DFT results

At the r2SCAN level, C5H5ClN2 (space group P2_1/c) shows an E_g (r2SCAN, no SOC) of 3.16 eV.
According to r2SCAN, Y2Pt2S7 (yttrium platinum sulfide) (space group Fd-3m) has an E_g (r2SCAN, no SOC) of 0.55 eV.
According to r2SCAN, LiTaO2F2 (space group P2_1/c) has an E_g (r2SCAN, no SOC) of 4.66 eV.
According to r2SCAN, Cs3InSe3 (cesium indium selenide) (space group C2/m) has an E_g (r2SCAN, no SOC) of 2.53 eV.
According to r2SCAN, C14H16F2O2 (space group P-1) has an E_g (r2SCAN, no SOC) of 4.40 eV.
At the r2SCAN level, cubic perovskite CsPbF3 shows an E_g (r2SCAN, no SOC) of 3.18 eV.
At the r2SCAN level, C12H9Br2IN2Zn (space group P-1) shows an E_g (r2SCAN, no SOC) of 1.95 eV.
At the r2SCAN level, Zn3V2O8 (zinc vanadium oxide) (space group C2/c) shows an E_g (r2SCAN, no SOC) of 3.33 eV. When Zn3V2O8 (Cmce) is measured, the band gap is 2.96 eV (powder, UV-vis absorption edge with integrating sphere).
According to r2SCAN, C10H4N2S2 (space group P-1) has an E_g (r2SCAN, no SOC) of 1.81 eV.
At the r2SCAN level, Ba2InAlO5 (barium indium aluminum oxide) (space group Imma) shows an E_g (r2SCAN, no SOC) of 2.44 eV.
According to r2SCAN, HgZr(AsO4)2 (space group C2/m) has an E_g (r2SCAN, no SOC) of 3.43 eV.
At the r2SCAN level, Ca3CdSe4 (space group P4/mmm) shows an E_g (r2SCAN, no SOC) of 1.55 eV.
At the r2SCAN level, C18H20Cd2N10O12 (space group P-1) shows an E_g (r2SCAN, no SOC) of 2.92 eV.
According to r2SCAN, ordered MgTe0.5Se0.5 (space group R3m) has an E_g (r2SCAN, no SOC) of 2.41 eV.
At the r2SCAN level, CdSn2O2IBr (space group Cm) shows an E_g (r2SCAN, no SOC) of 1.99 eV.
According to r2SCAN, C10H18N2O2 (space group P-1) has an E_g (r2SCAN, no SOC) of 4.59 eV.
According to r2SCAN, SrInP (strontium indium phosphide) (space group P3m1) has an E_g (r2SCAN, no SOC) of 0.77 eV.
At the r2SCAN level, MgCd2ZnTe4 (magnesium cadmium zinc telluride) (space group I-4) shows an E_g (r2SCAN, no SOC) of 1.79 eV.
At the r2SCAN level, C10H17NO5S (space group P-1) shows an E_g (r2SCAN, no SOC) of 5.07 eV.
According to r2SCAN, C19H14N2O3 (space group P-1) has an E_g (r2SCAN, no SOC) of 2.99 eV.
According to r2SCAN, CH7N7O4 (space group P-1) has an E_g (r2SCAN, no SOC) of 2.54 eV.
At the r2SCAN level, Rb2K2OI2 (space group I4/mmm) shows an E_g (r2SCAN, no SOC) of 1.73 eV.
According to r2SCAN, C15H17Cl2NO (space group Cc) has an E_g (r2SCAN, no SOC) of 3.52 eV.
At the r2SCAN level, C10H10Cl4OTi2 (space group P21/c) shows an E_g (r2SCAN, no SOC) of 2.45 eV.